We ran PBEsol on Cr-site Be (BeCr) (12-fold site) in cubic Cr23C6 (Fm-3m) (1/23 substitution) and found that its substitution energy E_sub is -0.89 eV.

We ran M11 on VTaO4 (C2/m) and found that its theoretical largest spacing between adjacent energy levels near the Fermi level is 9.603 eV, its theoretical E_LUMO − E_HOMO is 9.603 eV and its largest atomic spin magnetic moment is 1.844 μB.

When a neutral N vacancy (VN) (next to 3 Si and 1 Sn) in rhombohedral SnGe2Si3N8 (R3m) (28-atom host supercell, chemical potentials taken from the elemental phases) is calculated with HSE06 (remark: doubtful: it includes the strain energy of another functional's geometry), the E_form is 3.45 eV.

We ran PET-OMat-S (machine-learned potential) on tetragonal Ni4YSb2 (P4_2/mnm) and found that its bulk modulus is 122 GPa.

When the (100) surface of Sr2ZnPAs (P21/m) (14.1 Å film) is calculated with r²SCAN, the surface energy is 0.42 J/m².

When PbSbO2Cl (Cmcm) is calculated with LDA, the theoretical band gap Eg is 1.79 eV.

When trigonal Al2NbHf3 (P-3m1) is calculated with PET-MAD-S 1.6 (machine-learned potential), the E_form is -0.32 eV per atom.

We ran PET-OMAD-S (machine-learned potential) on Se-site Te (TeSe) (next to 1 In and 3 Sn) in rhombohedral Sn3In3Se8 (R-3m) (1/16 substitution) and found that its substitution energy E_sub is 0.50 eV.

When the (100) face of tetragonal MnRaSbF (P4/nmm) (6.7 Å slab) is calculated with PBEsol (remark: not the ground state), the theoretical band gap Eg is 0.00 eV.

When an atomically thin sheet of monoclinic SnV2ZrSe8 (C2) (1-layer-thick film) is calculated with r²SCAN, the electronic density of states near the Fermi level (within about 0.2 eV) is 0.295 states/eV per atom, the spin polarisation in the vicinity of the Fermi level is 66.42 % and the largest atomic spin magnetic moment is 1.427 μB.

We ran LDA on neutral H at an interstitial site (H_i) in trigonal Pt5S5Se3Te2 (P3m1) (45-atom supercell) and found that its electronic density of states near the Fermi level (within about 0.4 eV) is 0.258 states/eV per atom.

When a neutral Ti antisite on the Mo site (TiMo) (4-fold site) in monoclinic Mo5Ti5Ge3Si3 (Cm) (32-atom supercell) is calculated with HSE12s, the electronic density of states near the Fermi level (within about 0.4 eV) is 0.360 states/eV per atom.

We ran PBEsol on hexagonal Au5Lu3 (P-62m) and found that its bulk modulus is 113 GPa.

We ran PBEsol on Zn-site Sc (ScZn) (site 2 of 3) in 6H-ZnS (1/18 substitution) and found that its substitution energy E_sub is -0.50 eV.

When bulk Ir (Fm-3m) is measured, the band gap is 0 eV (a metal, no gap). When the (0001) face of rhombohedral Ir (R-3m) (13.3 Å slab) is calculated with HISS, the theoretical band gap Eg is 0.00 eV.

When a neutral P vacancy (VP) (site 3 of 7) in monoclinic Al3GaIn3P7 (Cm) (42-atom supercell) is calculated with r²SCAN (remark: doubtful), the net magnetic moment of the simulation cell (spin only) is 1 μB.

When the (11-20) face of 211 MAX phase AlHf2C (8.1 Å slab) is calculated with PBEsol, the work function φ is 3.22 eV.

When hexagonal Ga2Ti6C (P-62m) is calculated with HSE06, the electronic density of states near the Fermi level (within about 0.4 eV) is 0.457 states/eV per atom.

We ran rMS-RPBEl on monoclinic GaTl2Cs3O6 (C2/m) and found that its cell volume per atom is 17.8 Å³/atom.

We ran r2SCAN+SOC on the (101) face of tetragonal Ru4WTi5 (P4/mmm) (9.0 Å slab) (remark: doubtful: it includes the strain energy of another functional's geometry) and found that its surface energy is 3.05 J/m².

When a (110) film of MoMn2Al (about 8 Å thick, with Sn for the outermost Al) is calculated with PBEsol, the average nearest-neighbour interatomic distance is 2.478 Å, the thickness d from the bottommost to the topmost atom is 7.302 Å and the distance from a substituent to the closest unsubstituted atom of the slab is 2.648 Å.

We ran LDA on the (010) face of monoclinic MnCoS3 (P2_1/m) (11.4 Å slab) (remark: doubtful) and found that its electronic density of states near the Fermi level (within about 0.2 eV) is 0.719 states/eV per atom, its spin polarisation in the vicinity of the Fermi level is -7.56 % and its largest atomic spin magnetic moment is 2.218 μB.

When hexagonal Fe6YSi6 (P6/mmm) is calculated with PBEsol, the bulk modulus is 202 GPa.

When neutral H at an interstitial site (H_i) in monoclinic Zn3Cd3S2Se4 (Pm) (24-atom host supercell, chemical potentials taken from the elemental phases) is calculated with r²SCAN, the E_form is 2.35 eV.

We ran r2SCAN+SOC on the (10-11) surface of HfCu2 (P6/mmm) (20.1 Å film) and found that its electronic density of states near the Fermi level (within about 0.2 eV) is 0.564 states/eV per atom.

We ran r²SCAN on monoclinic ZnAg4 (C2/m) and found that its electronic density of states near the Fermi level (within about 0.4 eV) is 0.251 states/eV per atom.

When an atomically thin sheet of ordered HfS1.5Se0.5 is calculated with HSEsol, the VBM depth below vacuum is 6.69 eV.

We ran PBEsol on the (001) face of orthorhombic SnInCu2 (Pmmn) (21.3 Å slab) and found that its work function φ is 4.00 eV.

We ran HSE06 on a neutral Ge vacancy (3-fold site) in La3Pt4Ge4 (Immm) (33-atom cell) and found that its electronic density of states near the Fermi level (within about 0.4 eV) is 0.503 states/eV per atom.

We ran PBEsol on orthorhombic AlNi2Si3 (C222_1) and found that its cell volume per atom is 12.9 Å³/atom.

When the (010) face of orthorhombic ZnCd4Se2Te3 (Imm2) (4.4 Å slab) is calculated with HSE06, the theoretical band gap Eg is 2.51 eV.

We ran SevenNet-l3i5 (machine-learned potential) on V2CoPd (P4/mmm) (remark: without LO-TO splitting) and found that its highest-frequency Γ mode without LO–TO splitting is 234 1/cm.